{"formula": "Bi1 Ge2 Na1 O6", "sg": "R3, no. 146", "xc": "r²SCAN", "magnetic moment [μ_B/atom]": 0.0}
{"formula": "K1 N4 O2 Re3", "sg": "Amm2, no. 38", "xc": "r²SCAN+rVV10", "ρ_calc [g/cm³]": 8.07, "formation energy ΔEcp relative to the most competing phases [meV/atom]": 1, "E_coh per atom [eV per atom]": 5.74}
{"formula": "lanthanum tristannide", "sg": "P63/mmc, no. 194", "xc": "GGA-PBE", "average volume per atom [Å³/atom]": 28, "expt.": "LaSn3 (Pm-3m): volume = 27.17 Å³/atom (diffraction)"}
{"formula": "Bi1 F1 Ni1 Yb1", "sg": "P4/nmm, no. 129", "xc": "r²SCAN", "calculated energy band gap [eV]": 0.0}
{"formula": "Sc2ZnGa", "sg": "I4/mmm", "xc": "r²SCAN", "average volume per atom [Å³/atom]": 18}
{"formula": "Ge1 Li2 O5 V1", "sg": "P4/nmm, no. 129", "xc": "GGA-PBEsol", "ΔEf [eV per atom]": -2.1}
{"formula": "Lu3 Ni1", "sg": "Pnma, no. 62", "xc": "GGA-PBE", "ρ_calc [g/cm³]": 10.09, "formation energy ΔEcp relative to the most competing phases [meV/atom]": -19, "E_coh per atom [eV per atom]": 4.58, "DOS at EF [per eV per atom]": 1.13}
{"formula": "Mg1 N5 Nb1 Ti2", "sg": "Cm, no. 8", "xc": "HSE", "calculated energy band gap [eV]": 2.4}
{"formula": "F6 Fe1 K1 Ni1", "sg": "P4mm, no. 99", "xc": "r²SCAN+U fit to orders, Monte Carlo", "antiferromagnetic ordering temperature T_N by total-energy mapping [K]": 280}
{"formula": "Mn1 N2 Re1", "sg": "P63/mmc, no. 194", "xc": "r²SCAN", "ρ_calc [g/cm³]": 10.06, "formation energy ΔEcp relative to the most competing phases [meV/atom]": 92, "E_coh per atom [eV per atom]": 5.33, "DOS at EF [per eV per atom]": 0.22}
{"formula": "Li3Yb3Sb2As", "sg": "P-62m", "xc": "r²SCAN", "K0 [GPa]": 44}
{"formula": "Na2 Pt1 Te2", "sg": "Cmc21, no. 36", "xc": "HSE", "calculated direct band gap [eV]": 2.02}
{"formula": "Ag1 Bi1 Li2", "sg": "Cmcm, no. 63", "xc": "HSE", "calculated energy band gap [eV]": 0.5}
{"formula": "Mg1 O3 V1", "sg": "C2/m, no. 12", "xc": "r²SCAN+U", "average volume per atom [Å³/atom]": 13, "expt.": "Mg1 O3 V1 (Cmmm): volume = 13.88 Å³/atom (diffraction)"}
{"formula": "Cl6 Co1 H8 N2", "sg": "I4/m, no. 87", "xc": "r²SCAN+rVV10", "average volume per atom [Å³/atom]": 13}
{"formula": "K1 Sb1 Se2", "sg": "C2/c, no. 15", "case": "gap: HSE06, wavelength: 589, thickness: 500", "xc": "r²SCAN+rVV10 with independent particles and HSE06's gap, where absorption reaches 1 per μm", "remark": "by direct transitions alone, 0.20 eV above the indirect gap", "photon energy at α = 1 × 10⁴ cm⁻¹ [eV]": 1.98}
{"formula": "chalcopyrite cadmium germanium diphosphide", "sg": "I-42d, no. 122", "xc": "HSEsol", "ΔEf [eV per atom]": -0.1, "expt.": "formation enthalpy = -97.2 kJ/mol"}
{"formula": "H4 Li1 V1", "sg": "P4/mmm, no. 123", "case": "NSP calculation", "xc": "r²SCAN", "average volume per atom [Å³/atom]": 6}
{"formula": "iron(III) arsenate", "sg": "I41md, no. 109", "xc": "HSE", "calculated direct band gap [eV]": 2.48}
{"formula": "Y6PdI10", "sg": "P-1", "xc": "r²SCAN+rVV10", "magnetic moment [μ_B/atom]": 0.0}
{"formula": "LuInF4", "sg": "P21/m", "xc": "the learned potential PET-MAD, at its own relaxed structure and not DFT's", "volume after relaxation with a machine-learning potential only [Å³/atom]": 17.80, "formation energy of the structure optimised solely with a machine-learnt potential [eV per atom]": -3.506, "ΔE_hull from MLFF-only structural relaxation [meV/atom]": 61}
{"formula": "Ba1 Mn1 O6 Si2", "sg": "Pmn21, no. 31", "xc": "r²SCAN+U", "formation energy ΔEcp relative to the most competing phases [meV/atom]": 68}
{"formula": "cubic BaF2", "sg": "Fm-3m", "xc": "GW (G₀W₀@r²SCAN)", "calculated energy band gap [eV]": 10.4, "expt.": "band gap = 10.59 eV (fluorite, low temperature)"}
{"formula": "Fe1 Pt1 Sb1", "sg": "F-43m, no. 216", "xc": "GGA-PBE", "ρ_calc [g/cm³]": 10.46, "formation energy ΔEcp relative to the most competing phases [meV/atom]": 213, "E_coh per atom [eV per atom]": 4.48}
{"formula": "As1 Mn3 Rh4", "sg": "R-3m, no. 166", "xc": "r²SCAN", "ΔEf [eV per atom]": -0.5}
{"formula": "BiCuSBr2", "sg": "Cmcm", "xc": "HSE", "calculated direct band gap [eV]": 1.20}
{"formula": "F5 In1 Ni2 O1", "sg": "I41md, no. 109", "xc": "r²SCAN+U", "ρ_calc [g/cm³]": 5.26, "formation energy ΔEcp relative to the most competing phases [meV/atom]": 77}
{"formula": "Ba1 Pd1 Te1", "sg": "P63/mmc, no. 194", "xc": "r²SCAN", "magnetic moment [μ_B/atom]": 0.0}
{"formula": "La2MnRuGe2", "sg": "P4/nmm", "xc": "r²SCAN", "ρ_calc [g/cm³]": 7.14, "formation energy ΔEcp relative to the most competing phases [meV/atom]": 32, "E_coh per atom [eV per atom]": 4.89, "DOS at EF [per eV per atom]": 0.54}
{"formula": "Gd2 Sn1", "sg": "P63/mmc, no. 194", "xc": "r²SCAN", "largest atom-resolved magnetic moment [Bohr magnetons]": 7.74, "magnetisation μ0M [T]": 2.19, "magnitude of the spin polarisation P at the Fermi energy [%]": 74, "energetic preference for ferromagnetism over the lowest-lying alternative ordering [meV per magnetic atom]": 95}
{"formula": "scotlandite (lead sulphite)", "xc": "HSE", "calculated direct band gap [eV]": 4.52}
{"formula": "K3 O12 U4", "sg": "P4mm, no. 99", "xc": "r²SCAN", "ΔEf [eV per atom]": -3.2}